First-principles data

Ba4In2Te3Se5 (P1, No. 1) by r²SCAN -> mass per unit volume 5.324 g/cm³, average nearest-neighbor distance ⟨d_NN⟩ 2.853 Å, cell length a 6.553 Å, unit cell dimension b 8.062 Å, c-axis length 9.659 Å, mean nearest-neighbor distance d_NN(Te) 2.802 Å
ordered Sb2S0.5Te2.5 (C2/m, No. 12), two-dimensional structure, 2-layer by HSE06+D3 -> average nearest-neighbor distance ⟨d_NN⟩ 2.950 Å, distance between the outermost atomic planes 17.58 Å, average interlayer distance d 10.25 Å
Np4SO3 (Pm-3m, No. 221) by GGA-PBEsol -> volume 15.3 A^3/atom
alpha-VIr(100) surface, film thickness 11.5 Å by r²SCAN -> average nearest-neighbor distance ⟨d_NN⟩ 2.446 Å, separation of the film's two opposite outermost atomic planes 10.78 Å, minimum atomic pair distance r_min 2.221 Å
MgCu2P2O8 (P1, No. 1), Sb_{P} (site 2 of 2), substituted fraction x = 1/8 by BEEF-vdW -> net magnetic moment of the simulation cell (spin only) 0.001 Bohr magnetons, highest spin magnetic moment among all atomic sites 0.610 Bohr magnetons
VRhAs, (100) film, about 12 Å thick, with Sb for the outermost As by GGA-PBEsol (remark: doubtful) -> DOS within ~0.2 eV of E_F 0.724 states/eV per atom, spin polarisation in the vicinity of the Fermi level 13.04 %, highest spin magnetic moment among all atomic sites 0.935 Bohr magnetons
Sr4Si3GeF4 (Pm, No. 6) by TASK -> electron effective mass m* 0.28 m_e
Ti2Pt2SSe7 (P3m1) by r2SCAN+SOC -> DOS within ~0.4 eV of E_F 0.312 states/eV per atom
FePd2Ni6(010) surface (C2/m, No. 12), film thickness 7.1 Å by HSE03 -> DOS within ~0.2 eV of E_F 0.289 states/eV per atom, spin polarisation in the vicinity of the Fermi level -24.28 %, highest spin magnetic moment among all atomic sites 3.593 Bohr magnetons
BaSrAl4Ge4 (Cmmm, No. 65) by optB88-vdW (remark: doubtful: it relaxed to a cell whose proportions differ from the given one's by over 8%) -> heat of formation -0.44 eV atom⁻¹
SrCaHgAs2(010) surface (Cmc21, No. 36), film thickness 17.0 Å by SG4 -> CBM depth below vacuum 2.29 eV
Ba6CaMg(100) surface (I4/mmm, No. 139), film thickness 12.7 Å by r²SCAN -> E_surf 0.33 J/m2
RuAsSe (P21), (001) surface, 8.5 Å film by r2SCAN+rVV10 -> E_surf 1.26 J/m2
CdHg6Te7 (Cm, No. 8), Bi_{Te} (site 2 of 7), substituted fraction x = 1/21 by OFR2 (remark: doubtful: it includes the strain energy of another functional's geometry) -> ΔE_sub 1.29 eV
Cu2ZrF8 (I422), (101) surface, 4.7 Å film by GGA-PBEsol -> VBM depth below vacuum 7.13 eV
ordered GaP0.5Sb0.5(11-20) surface (P3m1, No. 156), film thickness 8.1 Å by HSE -> computed band gap 1.66 eV
CaPd2SiP (I4mm, No. 107) by DFT-LDA (remark: doubtful: it includes the strain energy of another functional's geometry) -> heat of formation -0.93 eV atom⁻¹
AuAg2In (I4/mmm, No. 139), Vac_{Ag}^0, 36-atom host supercell, chemical potentials taken from the elemental phases by GGA-PBEsol -> defect formation enthalpy ΔH_f 0.55 eV
LaVO4 (I41/a, No. 88) by HSE -> computed band gap 4.79 eV; vs experiment: LaVO4 (monoclinic monazite, P21/c): band gap 3.5 eV (powder)
2H-MoSe2 (P63/mmc), Hf substituting for Mo, 1 in 8 by GGA-PBEsol (remark: doubtful: it includes the strain energy of another functional's geometry) -> ΔE_sub -0.69 eV
HgZn2SSe2 (P1, No. 1) by HSE -> incompressibility 61 GPa
ordered InSe0.5S0.5 (P63mc, No. 186) by r2SCAN+D3(BJ)-ATM+SOC -> heat of formation -0.70 eV atom⁻¹
CdAs2 (I4122, No. 98), Pt_{As}, substituted fraction x = 1/16 by r²SCAN -> cell length a 8.044 Å, c-axis length 4.703 Å, mean dopant–neighbour distance over the 4 closest atoms 2.583 Å, relative variation of the volume per atom -0.295 %
SrLa4Ag5 (P4/mmm, No. 123) by PET-MAD-S 1.6 (machine-learned potential) -> VRH shear modulus G 11.28 GPa, modulus of elasticity (Hill average) 31.28 GPa, elastic constant C11 53.43 GPa, elastic constant C12 41.35 GPa, elastic constant C13 41.80 GPa, elastic constant C33 56.94 GPa